First-principles data

Formula & Space group & Case & Method & Remark & Result & measured \\
\hline
Ga2S3 & Cm & - & HSE & - & volume 24.6 A^3/atom & Ga2S3 (Cc): volume 21.34 Å³/atom (294 K, diffraction) \\
Al2ScSn & P4/mmm & - & PET-OMat-S (machine-learned potential) & without LO-TO splitting & highest Γ-point phonon frequency 269 1/cm & - \\
lead(II) oxide (PbO) & Pnma, orthorhombic & under biaxial strain of -3% in the (100) plane & DFT-LDA & doubtful & frequency of the lowest Γ-point optical mode (negative values denote imaginary frequencies) 15.17 1/cm & - \\
B2 PdAl & - & - & GGA-PBEsol & - & density of states within about 0.2 eV of the Fermi energy 0.316 states/eV per atom; ⟨v$_F$⟩ 10.46 10⁵ m/s; modulus of rigidity (Hill average) 55.51 GPa; E$_{Hill}$ 150.3 GPa; elastic stiffness coefficient c$_{11}$ 207.4 GPa; elastic stiffness coefficient c$_{12}$ 153.7 GPa & - \\